DFT results

[r2SCAN meta-GGA] Cd5Pb3S8 (space group P3m1, no. 156): formation energy = -0.7 eV/atom
[HSE06 hybrid DFT] V2Ba2O5 (space group P4/mmm, no. 123) (remark: doubtful: it includes the strain energy of another functional's geometry): formation energy = -2.4 eV/atom
[DFT-LDA] PbZnCdMgS4 (space group I-4, no. 82) (remark: doubtful: it includes the strain energy of another functional's geometry): formation energy = -0.8 eV/atom
[DFT (PBEsol)] ordered Ba0.5Sr0.5Al2O4 (space group P-31m, no. 162): formation energy = -3.1 eV/atom
[r2SCAN meta-GGA] Ga2Ge2Te7 (space group C2/m, no. 12): formation energy = 0.0 eV/atom
[DFT (PBEsol)] FeNa2H4 (space group I4/mmm, no. 139): formation energy = -0.1 eV/atom
[OFR2] Al2Rh3IrW2 (space group Cmcm, no. 63) (remark: doubtful: it includes the strain energy of another functional's geometry): formation energy = -0.6 eV/atom
[HSE06 hybrid DFT] CuRbF6 (space group R-3, no. 148): formation energy = -1.3 eV/atom
[RPA@PBEsol] Ni3Co2 (space group Cmmm) (remark: doubtful: it includes the strain energy of another functional's geometry): formation energy = 0.1 eV/atom
[DFT (PBEsol)] V8FeCoZn2 (space group I4/mmm): formation energy = 0.0 eV/atom
[DFT-LDA] Cu2MgF8 (space group I422, no. 97): formation energy = -2.1 eV/atom
[PET-OMat-S (machine-learned potential)] Pd2ScSb (space group Fm-3m, no. 225): formation energy = -0.8 eV/atom
[vdW-DF-cx] KCO2H (space group Cmcm, no. 63): formation energy = -1.4 eV/atom; vs expt.: formation enthalpy -679.7 kJ/mol (298.15 K, critically evaluated thermochemical data)
[r2SCAN meta-GGA] Ti8C2N3 (space group C2/m, no. 12): formation energy = -1.4 eV/atom
[rev-vdW-DF2] PdB2F8 (space group C2/m, no. 12): formation energy = -2.3 eV/atom
[HSE06 hybrid DFT] MnCs2F4 (space group I4/mmm, no. 139): formation energy = -2.9 eV/atom